First-principles data

| Crystal | Symmetry | Theory | Result | experiment |
|---|---|---|---|---|
| D022 VPt3 | I4/mmm | HSE06 | bulk modulus 224 GPa | - |
| Ga3AlO6 | Cmc21 | rSCAN | theoretical smallest direct gap 2.900 eV | Al0.5Ga1.5O3 (alloy, monoclinic beta, C2/m): band gap 5.15 eV (film, XPS energy loss onset) |